scheelite-type lutetium vanadate in I4₁/a, tetragonal (-1% biaxial strain in the (110) plane) was studied in GGA-PBEsol, where its lowest optical-branch frequency at the BZ center (negative for an imaginary mode) equals 111.7 1/cm, its average high-frequency dielectric constant equals 5.390 and its orientationally averaged refractive index in the long-wavelength limit equals 2.322. rhombohedral ordered Mg₀.₄Hg₀.₂Zn₀.₄Te in R3m, rhombohedral was studied in PET-OMAD-S (machine-learned potential) (remark: without LO-TO splitting), where its highest-frequency Γ mode without LO–TO splitting equals 276 1/cm. NiAs-type baria in P6₃/mmc, hexagonal was studied in r²SCAN, where its a-axis lattice constant equals 3.785 angstrom, its lattice parameter c equals 6.615 angstrom, its crystallographic density Dx equals 6.205 g/cm3, its nearest-neighbor distance averaged over all atoms equals 2.740 angstrom and its average distance from Ba to its 6 nearest neighbors equals 2.740 angstrom. In experiments on BaO (cubic, Fm-3m), the density is 5.992 g/cm³ (single crystal, 298 K). Within GFN1-xTB (tight binding), titanium(IV) oxide-II in Pbcn, orthorhombic (+2.4% uniaxial strain along [010]) is found to have a calculated VBM–CBM gap of 2.08 eV. When TiO2 (Pbcn) is measured, the optical gap is 3.18 eV (nanostructure, roughly, taken as an indirect gap, at an unstated temperature, by EELS and diffuse reflectance, on a nanocrystalline powder). orthorhombic Pt₂Re in Cmcm, orthorhombic was studied in r²SCAN (remark: without LO-TO splitting), where its highest-frequency Γ mode without LO–TO splitting equals 190 1/cm. monoclinic Pt₂SnHfSe₈ in P2/m, monoclinic (+2.4% uniaxial strain along [100]) was studied in r2SCAN+D3(BJ), where its longest Se bond length in the first coordination shell equals 2.701 angstrom and its mean lateral strain ε_lat equals -0.746 %. Within PET-OMAD-S (machine-learned potential), rhombohedral InZnPtBa in R3m, rhombohedral is found to have a G_Hill of 14.12 GPa, a polycrystalline Young's modulus (Hill) of 38.78 GPa, an elastic tensor component C11 of 89.58 GPa, an elastic tensor component C12 of 59.70 GPa, an elastic tensor component C13 of 30.52 GPa and an elastic tensor component C33 of 60.50 GPa. Within GGA-PBEsol, monoclinic platinum diphosphide in C2/c, monoclinic is found to have a volume of 16.5 Å³/atom. When PtP2 (Pa-3) is measured, the volume is 15.40 Å³/atom (diffraction). Within HSE, orthorhombic NaLaPbSeTe₂ in Cmcm, orthorhombic (remark: without LO-TO splitting) is found to have a highest-frequency Γ mode without LO–TO splitting of 233 1/cm. Within rSCAN, tetragonal AlCu₂W in P4mm, tetragonal is found to have a volume of 13.3 Å³/atom. Within WC, trigonal B₂NP in P3m1, trigonal (+3% biaxial strain in the (11-20) plane) is found to have a volume of 9.3 Å³/atom. Within r²SCAN, rhombohedral ordered BiSe₀.₅S₀.₅ in R3m, rhombohedral is found to have a N(E) within ~0.2 eV of EF of 0.379 states/eV per atom and an avg. Fermi velocity vF of 6.971 10⁵ m/s. orthorhombic ordered Ga₀.₄Al₀.₆As₀.₆Sb₀.₄ in Imm2, orthorhombic (+3% biaxial strain in the (001) plane, other dimensions held) was studied in DSH, where its calculated VBM–CBM gap equals 1.29 eV. monoclinic GaInSSe₂ in Cc, monoclinic was studied in mTASK, where its calculated lowest direct band-gap energy E_dir equals 2.934 eV. Within DFT-LDA, orthorhombic silyl chloride in Cmc2₁, orthorhombic (at 4 GPa) is found to have a lowest optical-branch frequency at the BZ center (negative for an imaginary mode) of 77.17 1/cm. Within HSE, Zr4NiCu in I422 (remark: without LO-TO splitting) is found to have a highest-frequency Γ mode without LO–TO splitting of 216 1/cm. tetragonal silver gallium ditelluride in I4̄2d, tetragonal was studied in r²SCAN, where its volume equals 30.7 Å³/atom. Measurements on it find a volume of 29.51 Å³/atom (diffraction). Within r2SCAN+D3(BJ)-ATM, tetragonal Pd₂Zr in I4/mmm, tetragonal (on the lattice of TiPd2) (remark: doubtful) is found to have an avg. Fermi velocity vF of 4.192 10⁵ m/s. Within WC, tetragonal ordered Mg₀.₄Cd₀.₆Te in I4̄m2, tetragonal is found to have a volume of 33.7 Å³/atom. Within GGA-PBEsol, cubic Cu₂LuMg in Fm3̄m, cubic is found to have a bulk elastic modulus of 83 GPa. tetragonal CoHfGe in P4/nmm, tetragonal was studied in GGA-PBEsol, where its elastic tensor component C33 equals 337.2 GPa, its elastic tensor component C44 equals 83.14 GPa, its polycrystalline Poisson's ratio ν (Hill average) equals 0.273, its polycrystalline longitudinal sound velocity equals 5.099 km s⁻¹, its shear sound speed (polycrystalline) equals 2.850 km s⁻¹ and its elastic Debye temperature θD equals 383.4 K. cubic AlPt₇ in Fm3̄m, cubic was studied in HSE (remark: doubtful), where its N(E) within ~0.2 eV of EF equals 0.861 states/eV per atom. SrAl2Te4 in I422 was studied in DD-RSH-CAM, where its calculated VBM–CBM gap equals 2.37 eV. rhombohedral calcium dichloride in R3̄m, rhombohedral was studied in PBEsol+D3(BJ), where its volume equals 25.4 Å³/atom. When CaCl2 (Pnnm) is measured, the volume is 28.09 Å³/atom (diffraction). Within GGA-PBEsol, tetragonal Zr₂N in P4₂/mnm, tetragonal is found to have an electrical resistivity at 300 K of 22.6 μΩ-cm. tetragonal AlInSrTe₄ in P4/nbm, tetragonal was studied in r²SCAN, where its average high-frequency dielectric constant equals 7.256 and its orientationally averaged refractive index in the long-wavelength limit equals 2.694. Within r²SCAN, rhombohedral Sr₄Te₃ in R3̄m, rhombohedral (-2% uniaxial strain along [11-20]) is found to have a lowest optical-branch frequency at the BZ center (negative for an imaginary mode) of 37.63 1/cm. monoclinic ordered Sn₀.₁Ge₀.₉ in Cm, monoclinic was studied in OFR2 (remark: doubtful: it includes the strain energy of another functional's geometry), where its enthalpy of formation equals 0.02 eV atom⁻¹. monoclinic CH₅NO₂ in Pc, monoclinic was studied in BEEF-vdW, where its volume equals 9.5 Å³/atom. tetragonal ZnRuY₂ in P4/mmm, tetragonal was studied in HSE (remark: doubtful), where its avg. Fermi velocity vF equals 5.316 10⁵ m/s. Within DFT-LDA, orthorhombic ZnSbI in Cmcm, orthorhombic is found to have a lowest optical-branch frequency at the BZ center (negative for an imaginary mode) of 25.74 1/cm. Within PET-MAD-S 1.6 (machine-learned potential), hexagonal Ti₃Zr₃Ge₂As in P6̄2m, hexagonal (+2% biaxial strain in the (0001) plane) (remark: without LO-TO splitting) is found to have a highest-frequency Γ mode without LO–TO splitting of 277 1/cm.